Computed values

| Compound | Symmetry | System | Functional | Remark | Result | lab value |
|---|---|---|---|---|---|---|
| FePt$_6$Ni | P4/mmm | +2% biaxial strain in the (001) plane, other dimensions held | SCAN+rVV10 | doubtful | near-E$_F$ spin polarization -18.27 % | - |
| Co2Cu5Ni5 | C2/m | -0.75% biaxial strain in the (001) plane | r2SCAN meta-GGA | - | near-E$_F$ spin polarization -60.21 %; maximum spin magnetic moment on a single atom 2.043 μB; strain energy E$_s$ 0.899 meV per atom; mean in-plane stress (negative in compression) -1.813 GPa | - |
| Tm2PdPtBi2 | P-4m2 | - | r2SCAN meta-GGA | - | near-E$_F$ spin polarization -79.74 %; maximum spin magnetic moment on a single atom 1.696 μB | - |
| PaAsSe | P4/nmm | - | DFT (PBEsol) | doubtful | near-E$_F$ spin polarization 24.78 % | - |
| CoNiPt$_2$ | P$\bar{6}$m2 | - | r2SCAN meta-GGA | - | near-E$_F$ spin polarization -66.81 %; Voigt–Reuss–Hill shear modulus 83.71 GPa; Young's modulus E in the Hill approximation 223.9 GPa; elastic stiffness c11 362.8 GPa; elastic stiffness c12 181.6 GPa; elastic stiffness c13 155.1 GPa | - |
| CeAuGe | P63mc | -2.4% biaxial strain in the (11-20) plane | mBEEF | - | near-E$_F$ spin polarization 91.63 %; maximum spin magnetic moment on a single atom 0.919 μB | unstrained CeAuGe (P63mc): ordered moment = 1.1 μB (for Ce, neutron powder diffraction) |
| PuSi$_3$ | Pm$\bar{3}$m | - | HISS | not the ground state | near-E$_F$ spin polarization 1.09 %; maximum spin magnetic moment on a single atom 4.774 μB | - |
| La2Fe17 | R-3m | +2% biaxial strain in the (0001) plane, other dimensions held | DFT (PBEsol) | - | near-E$_F$ spin polarization -13.79 %; maximum spin magnetic moment on a single atom 2.590 μB; strain energy E$_s$ 7.687 meV per atom; mean in-plane stress (negative in compression) 3.756 GPa | - |
| K$_3$NiO$_2$ | P4$_2$/mnm | -2% biaxial strain in the (110) plane | DFT (PBEsol) | - | near-E$_F$ spin polarization -98.10 %; maximum spin magnetic moment on a single atom 0.754 μB; strain energy E$_s$ 4.225 meV per atom; mean in-plane stress (negative in compression) -1.585 GPa | - |
| La$_2$CrRu$_3$P$_4$ | P$\bar{4}$m2 | - | optB88-vdW | - | near-E$_F$ spin polarization -9.12 %; maximum spin magnetic moment on a single atom 2.606 μB | - |
| W$_2$RuCo$_3$ | R$\bar{3}$m | on the lattice of Nb2RuCo3 | r2SCAN meta-GGA | - | near-E$_F$ spin polarization -21.56 %; maximum spin magnetic moment on a single atom 1.681 μB | - |
| Gd$_2$Pd$_6$In | P$\bar{3}$m1 | - | r2SCAN meta-GGA | - | near-E$_F$ spin polarization 6.54 %; maximum spin magnetic moment on a single atom 7.092 μB | - |
| Sc$_2$MnCdC | P4/mmm | on the lattice of Sc2MnAuC | r2SCAN meta-GGA | - | near-E$_F$ spin polarization -6.81 %; maximum spin magnetic moment on a single atom 3.154 μB | - |
| Y$_2$Co$_3$RuGe$_4$ | P$\bar{4}$m2 | - | SCAN | - | near-E$_F$ spin polarization 13.57 %; maximum spin magnetic moment on a single atom 0.679 μB | - |
| Co3AsO8 | R-3m | - | r2SCAN meta-GGA | - | near-E$_F$ spin polarization -74.39 %; maximum spin magnetic moment on a single atom 0.492 μB | - |
| CaNiO$_2$ | P4/mmm | at 12 GPa | r2SCAN meta-GGA | doubtful | near-E$_F$ spin polarization -51.29 % | - |